Simulation summary

compound	symmetry	case	expt.	method	remark	result
ZrTaGe2 (zirconium tantalum germanide)	Pmm2, orthorhombic	under 10 GPa	-	MS2	-	density of states within about 0.2 eV of the Fermi energy 0.427 states/eV per atom
AlScInN3 (aluminum scandium indium nitride)	C2/m, monoclinic	C2 ordering, 57% unlike pairs	-	PBEsol	-	electron band mass 0.25 m₀
Pb8S3Se5	Pm, monoclinic	+1.6% (001) biaxial strain	-	rev-vdW-DF2	-	lattice parameter a 4.375 Å; lattice parameter b 8.747 Å; cell parameter along the c axis 12.18 Å; crystal density 7.655 g/cm³; average nearest-neighbor distance 2.989 Å; shortest Pb–X distance (X in the first shell) 2.932 Å
boron nitride	P6_3/mmc, hexagonal	+2% (0001) biaxial strain	unstrained BN (hexagonal, AA' stacking, P63/mmc): highest zone-centre phonon 1367 cm⁻¹ (infrared spectroscopy)	r2SCAN+rVV10	without LO-TO splitting	highest phonon wavenumber at q = 0 (without LO–TO splitting) 1266 cm⁻¹
hafnium(IV) telluride	P-3m1, trigonal	-	a = 3.951, c = 6.658 Å	PBE+D3(BJ)	-	crystal density 8.423 g/cm³; average nearest-neighbor distance 2.870 Å; lattice parameter a 3.882 Å; cell parameter along the c axis 6.550 Å; average Hf-site bond length (6 nearest neighbors) 2.870 Å
V-Cu compound V13Cu3	P4/mmm, tetragonal	-	-	MACE-MPA-0 (machine-learned potential)	without LO-TO splitting	highest phonon wavenumber at q = 0 (without LO–TO splitting) 241 cm⁻¹
Ca3CTe	Pm-3m, cubic	-	-	PBEsol	-	formation energy per atom -0.57 eV atom⁻¹
WO2Cl	P4/mmm, tetragonal	-	-	LDA	doubtful: the k-mesh, or the interpolation on it, may be too coarse	cell parameter along the c axis 4.768 Å; shortest Cl–X distance (X in the first shell) 2.384 Å; longest center-to-vertex distance in the Cl coordination polyhedron 2.384 Å